Calculated properties

crystal	symmetry	system	theory	atomic volume [Å^3/atom]	experimental value
tetragonal Mg-Pt-Ga compound MgPt$_6$Ga	P4/mmm	-	OFR2	14.9	-
trigonal NaFeO$_6$Cl	P312	-	r2SCAN+rVV10	10.6	-
tetragonal Nb-V-Mn compound Nb$_2$VMn$_3$	P4/mmm	(110) in-plane biaxial strain of +2%	PBEsol	13.3	-
FrRbS4	C2/m	-	SG4	29.5	-
orthorhombic LaLuO$_3$ (lanthanum lutetium oxide)	Pnma	-	r2SCAN	14.6	-
monoclinic K$_2$Pb$_2$S$_3$ (potassium lead sulfide)	C2/m	-	LC-ωPBE	32.3	-
hexagonal CaMgGe (calcium magnesium germanide)	P6$_3$/mmc	-	PBEsol	22.6	-
BaSrAuGa	R3m	-	r2SCAN+rVV10	37.5	-
TiRhAs	F-43m	-	LDA	16.2	TiRhAs (Pnma): volume 14.88 Å³/atom (diffraction)
monoclinic Sn$_4$Se$_3$S	Cm	-	rVV10	27.9	-
orthorhombic SiH$_3$I	Pmn2$_1$	under 3 GPa pressure	r2SCAN+D3(BJ)	15.5	SiH3I (P21/c) at ambient pressure: volume 19.59 Å³/atom (diffraction)
cubic Be$_3$ZnTe$_4$ (beryllium zinc telluride)	P$\bar{4}$3m	-	PBEsol	23.4	-
trigonal HfSnS$_2$Te$_2$	P3m1	-	r2SCAN+D3(BJ)+SOC	27.2	-
cubic perovskite CsMgCl3	Pm-3m	-	PBEsol	25.4	-
ZnCd3O2S2	C2	-	HSE06	19.0	-
hexagonal Ti$_2$RhPtGe$_2$ (titanium rhodium platinum germanide)	P$\bar{6}$m2	-	r2SCAN	15.0	-